tetragonal NbGeSb (P4/nmm), (100) face, 7.4 Å film by DFT (PBEsol) -> WF 4.39 eV
B19 WIr (Pmma), (100) surface, 13.3 Å film by DFT (PBEsol) -> WF 5.10 eV
monoclinic WP2, (110) face, 8.7 Å film by DFT (PBEsol) -> WF 4.95 eV
MoReS4 (Pmma), sheet, 2 layers by PBE+D3(BJ) -> WF 4.43 eV
hcp Ir (P63/mmc), (0001) face, 20.0 Å film by DFT (PBE) -> WF 5.56 eV; vs lab value: Ir (phase not stated): work function = 5.4 eV (Richardson work function, thermionic emission)
trigonal TaGeSi (P3212), (0001) face, 13.3 Å film by DFT (PBE) -> WF 4.26 eV
orthorhombic Nb2CN (Imm2), (100) face, 9.0 Å film by DFT (PBEsol) -> WF 3.61 eV
monoclinic Ni2Cu3 (C2/m), (100) face, 7.2 Å film by r²SCAN+rVV10 -> WF 4.84 eV
cubic Rh (Fm-3m), (111) face, 4.4 Å film by DFT (PBEsol) -> WF 5.28 eV; vs lab value: work function = 5.4 eV (fcc, (111) face)
YPd2Sb2 (P4/nmm), (100) surface, 6.7 Å film by DFT (PBEsol) -> WF 3.97 eV
tetragonal CeCu2Ge2 (I4/mmm), (100) face, 4.1 Å film by DFT (PBEsol) -> WF 4.04 eV
CdSe, (110) surface slab, about 8 Å thick, with Te for the outermost Se by DFT (PBEsol) -> WF 4.75 eV
orthorhombic PdSi, (010) face, 3.5 Å film by r2SCAN meta-GGA -> WF 4.66 eV
monoclinic GaAl2 (C2/m), (100) face, 21.0 Å film by r²SCAN+D3(BJ) -> WF 4.13 eV
Fe3Co2Pt (P2/m), (100) surface, 12.6 Å film by DFT (PBE) -> WF 4.87 eV
rocksalt InTe, (110) face, 17.4 Å film by revPBE+D3(BJ) -> WF 4.14 eV
rhombohedral ordered PbS0.5Se0.5 (R-3m), (11-20) face, 6.4 Å film by DFT-LDA -> WF 4.62 eV
η-AuSn4 (Ccce), (001) face, 10.0 Å film by DFT (PBE) -> WF 4.29 eV
BiSbTe3, Te_Bi^0 center in a sheet, 35-atom cell by DFT-LDA -> WF 4.51 eV
Bi3SbS6, V_Bi^0 center (site 3 of 3) in a sheet, 30-atom cell by DFT (PBE) (remark: doubtful) -> WF 5.40 eV
trigonal SrGe2, (11-20) face, 10.3 Å film by DFT (PBEsol) -> WF 3.67 eV
NbVC (P21/m), (010) surface, 7.5 Å film by optB88-vdW -> WF 3.78 eV
monoclinic TiGeSi (C2/c), (001) face, 10.9 Å film by DFT-LDA -> WF 4.19 eV
trigonal Te (P3121), (0001) face, 7.9 Å film by DFT (PBE) -> WF 4.61 eV; vs lab value: Te (P3121): work function = 4.72 eV
orthorhombic LaMnSi2 (Cmcm), (001) face, 8.0 Å film by DFT (PBEsol) -> WF 3.70 eV
YCBr, 2D slab by DFT (PBE) -> WF 4.49 eV
WGeSi (Cmmm), (100) surface, 7.0 Å film by DFT (PBE) -> WF 4.36 eV
NaCl-type ScSb, (001) face, 11.8 Å film by RPBE -> WF 4.17 eV
orthorhombic HfWO4 (Cmmm), (010) face, 3.5 Å film by DFT (PBEsol) -> WF 4.77 eV
trigonal MoSSe (P3m1), 2D slab, 5 layers by rVV10 (remark: doubtful) -> WF 3.92 eV
orthorhombic Au3Bi (Pmmn), (100) face, 7.0 Å film by MS2 -> WF 4.61 eV
B2 RhAl, (110) face, 8.5 Å film by DFT (PBEsol) -> WF 4.92 eV